As measured, Ni (Fm-3m) has a shear modulus of 76 GPa (fcc), a Young's modulus of 214 GPa (cold drawn) and a C11 of 248.1 GPa (single crystal, 300 K). r2SCAN predicts that Ni has an electronic DOS in a window of about ±0.2 eV centered on the Fermi energy of 1.224 states/eV per atom, a Fermi-surface average of v_F of 3.556 10⁵ m/s, a spin polarization near the Fermi level of -77.10 %, a modulus of rigidity (Hill average) of 108.9 GPa, an E_VRH of 280.1 GPa and an elastic modulus C11 of 310.2 GPa.
r2SCAN gives Ge2LaPd2 (I4/mmm, tetragonal) (+4.5% shear, axes [100] and [001]) an electronic DOS in a window of about ±0.2 eV centered on the Fermi energy of 0.508 states/eV per atom, a strain energy per atom of 6.552 meV per atom and a tangential stress of 2.372 GPa.
revPBE predicts that ZrWC2 (P-6m2) (-2% biaxial strain in the (0001) plane) has an electronic DOS in a window of about ±0.2 eV centered on the Fermi energy of 0.657 states/eV per atom, a Fermi-surface average of v_F of 3.143 10⁵ m/s, a strain energy per atom of 18.18 meV per atom and an average in-plane stress (σ_xx + σ_yy)/2 (tensile > 0) of -12.25 GPa.
PBE predicts that CuPt (Pm-3m, cubic) has an electronic DOS in a window of about ±0.2 eV centered on the Fermi energy of 1.037 states/eV per atom, a Fermi-surface average of v_F of 3.099 10⁵ m/s and a total energy with respect to the CuPt structure type of 69.37 meV per atom.
LDA predicts that hexagonal GaTe (P63/mmc, hexagonal) (remark: doubtful) has an electronic DOS in a window of about ±0.2 eV centered on the Fermi energy of 0.024 states/eV per atom.
PBE gives NbS2Se2W (P-6m2, hexagonal) (under an applied pressure of 2 GPa) an electronic DOS in a window of about ±0.2 eV centered on the Fermi energy of 0.483 states/eV per atom.
PBE predicts that a two-dimensional crystal of MoS4Sn (biaxially strained in plane by +2%) has an electronic DOS in a window of about ±0.2 eV centered on the Fermi energy of 0.422 states/eV per atom, a strain energy per atom of 7.105 meV per atom and a mean normal membrane stress (tension positive) of 1.557 N/m.
WC predicts that alpha-Si2W (uniaxial [100] strain of -2.25%) has an electronic DOS in a window of about ±0.2 eV centered on the Fermi energy of 0.104 states/eV per atom, a strain energy per atom of 8.715 meV per atom and a longitudinal stress in uniaxial tension (+) or compression (−) of -9.091 GPa.